Simulation summary

crystal; symmetry; case; theory; remark; atomic volume [Å³ per atom]; experiment
AlPO4; I-42m; -; rev-vdW-DF2; -; 12.1; AlPO4 (P3121): volume = 12.89 Å³/atom (diffraction)
ordered W0.5Mo0.5S2; Pmma, no. 51; at 2 GPa; GFN1-xTB (tight binding); -; 16.8; -
HfIrGe2Si2; C2; at 5 GPa; DFT-PBEsol; -; 14.9; -
CoNi3Si4; Pm; -; GFN1-xTB (tight binding); doubtful: it relaxed to a cell whose proportions differ from the given one's by over 8%; 13.3; -
ordered Mg0.8Zn0.2O; Immm, no. 71; -; SevenNet-l3i5+D3(BJ) (machine-learned potential); -; 9.4; -
AgAs2BaRh; I-4m2, no. 119; -; DFT-PBE; -; 23.0; -
cadmium oxide; P4/nmm, no. 129; -; PBE+D3(BJ); -; 13.8; CdO (Fm-3m): volume = 12.94 Å³/atom (diffraction)
hcp iridium; P6_3/mmc, no. 194; -; DFT-PBE; -; 14.6; Ir (Fm-3m): volume = 14.15 Å³/atom (diffraction)
ordered Sn0.5Si0.5WO4; Imm2, no. 44; -; DFT-PBEsol; -; 10.6; -
Re2MoO9; P4/mmm; -; PET-OMat-S (machine-learned potential); -; 13.7; -
Li2HfWO6; R3; +1.2% uniaxial strain along [0001]; DFT-PBE; -; 11.0; -
AlInO3; R3c, no. 161; -; MACE-MPA-0 (machine-learned potential); -; 10.6; -